Simulation summary

## hexagonal Pt2Si
PBEsol results
remark: without LO-TO splitting
maximum zone-center phonon frequency (no LO-TO splitting): 389 cm⁻¹

## hexagonal ZnTe [P63mc], at 1.5 GPa
PBEsol results
remark: without LO-TO splitting
maximum zone-center phonon frequency (no LO-TO splitting): 192 cm⁻¹
lab value: ZnTe (F-43m) at ambient pressure: highest zone-centre phonon 176.8 cm⁻¹ (inelastic neutron scattering at room temperature)

## alpha-Bi, at 2 GPa
PET-OMAD-S (machine-learned potential) results
remark: without LO-TO splitting
maximum zone-center phonon frequency (no LO-TO splitting): 82 cm⁻¹
lab value: Bi (rhombohedral, R-3m) at ambient pressure: highest zone-centre phonon 90 cm⁻¹ (single crystal, 300 K, Raman scattering)

## zincblende BeS [F-43m], +3% uniaxial strain along [111], other dimensions held
PBE results
remark: without LO-TO splitting
maximum zone-center phonon frequency (no LO-TO splitting): 545 cm⁻¹

## ZrHf2CN2 [P3m1]
PET-OMat-S (machine-learned potential) results
remark: without LO-TO splitting
maximum zone-center phonon frequency (no LO-TO splitting): 598 cm⁻¹

## ZnBeS2 [P3m1]
PET-MAD-S 1.6 (machine-learned potential) results
remark: without LO-TO splitting
maximum zone-center phonon frequency (no LO-TO splitting): 580 cm⁻¹

## antifluorite Li2O, +1.5% shear strain between [001] and [110]
PBE results
remark: without LO-TO splitting
maximum zone-center phonon frequency (no LO-TO splitting): 526 cm⁻¹
lab value: unstrained Li2O (antifluorite, Fm-3m): highest zone-centre phonon 520 cm⁻¹ (powder, Raman spectroscopy)

## NaCl-type HfC
vdW-DF-cx results
remark: without LO-TO splitting
maximum zone-center phonon frequency (no LO-TO splitting): 460 cm⁻¹

## ordered Ga0.5Al0.5N [R-3m]
PBEsol results
remark: without LO-TO splitting
maximum zone-center phonon frequency (no LO-TO splitting): 755 cm⁻¹

## fluorite-type BaF2, at 2 GPa
PBEsol results
remark: without LO-TO splitting
maximum zone-center phonon frequency (no LO-TO splitting): 257 cm⁻¹
lab value: BaF2 (fluorite, Fm-3m) at ambient pressure: highest zone-centre phonon 240.9 cm⁻¹ (single crystal, 300 K, Raman spectroscopy)

## AgZr2 [I4/mmm], +1.5% biaxial strain in the (001) plane, other dimensions held
PET-OMat-S (machine-learned potential) results
remark: without LO-TO splitting
maximum zone-center phonon frequency (no LO-TO splitting): 188 cm⁻¹

## B2NAs [P-4m2], -1.5% uniaxial strain along [110]
PBEsol results
remark: without LO-TO splitting
maximum zone-center phonon frequency (no LO-TO splitting): 840 cm⁻¹

## WVN2 [Imm2]
PBEsol results
remark: without LO-TO splitting
maximum zone-center phonon frequency (no LO-TO splitting): 653 cm⁻¹

## AlTi3B [Pm-3m]
PBEsol results
remark: without LO-TO splitting
maximum zone-center phonon frequency (no LO-TO splitting): 722 cm⁻¹

## rocksalt CaO [Fm-3m], +1.5% uniaxial strain along [001]
PBEsol results
remark: without LO-TO splitting
maximum zone-center phonon frequency (no LO-TO splitting): 283 cm⁻¹
lab value: unstrained CaO (Fm-3m): highest zone-centre phonon 295 cm⁻¹ (infrared dielectric response)

## ordered Ga0.25Sc0.25Al0.5N [R-3m]
PET-OMAD-S (machine-learned potential) results
remark: without LO-TO splitting
maximum zone-center phonon frequency (no LO-TO splitting): 749 cm⁻¹

## zinc-blende SiGe [F-43m]
PET-OMat-S (machine-learned potential) results
remark: without LO-TO splitting
maximum zone-center phonon frequency (no LO-TO splitting): 398 cm⁻¹
lab value: Si0.5Ge0.5 (diamond-type random alloy, Fd-3m): highest zone-centre phonon 490 cm⁻¹ (film, 300 K, Raman scattering)

## B3 AlAs, +3% uniaxial strain along [001]
SevenNet-0 (machine-learned potential) results
remark: without LO-TO splitting
maximum zone-center phonon frequency (no LO-TO splitting): 287 cm⁻¹
lab value: unstrained AlAs (zinc blende, F-43m): highest zone-centre phonon 363 cm⁻¹ (Raman)

## AlIn2As3 [I-4m2]
PET-OMAD-S (machine-learned potential) results
remark: without LO-TO splitting
maximum zone-center phonon frequency (no LO-TO splitting): 338 cm⁻¹

## cubic LuH2
PBEsol results
remark: without LO-TO splitting
maximum zone-center phonon frequency (no LO-TO splitting): 1204 cm⁻¹
lab value: highest zone-centre phonon 1200 cm⁻¹ (powder, Raman spectroscopy)

## wurtzite ZnS
PET-OMat-S (machine-learned potential) results
remark: without LO-TO splitting
maximum zone-center phonon frequency (no LO-TO splitting): 323 cm⁻¹
lab value: ZnS (F-43m): highest zone-centre phonon 277.5 cm⁻¹ (16 K, Raman scattering)

## NbW [Pm-3m]
PET-OMat-S (machine-learned potential) results
remark: without LO-TO splitting
maximum zone-center phonon frequency (no LO-TO splitting): 229 cm⁻¹

## TiVC [R3m]
PBEsol results
remark: without LO-TO splitting
maximum zone-center phonon frequency (no LO-TO splitting): 702 cm⁻¹

## B2NP [Cm]
PBE+D3(BJ) results
remark: without LO-TO splitting
maximum zone-center phonon frequency (no LO-TO splitting): 1059 cm⁻¹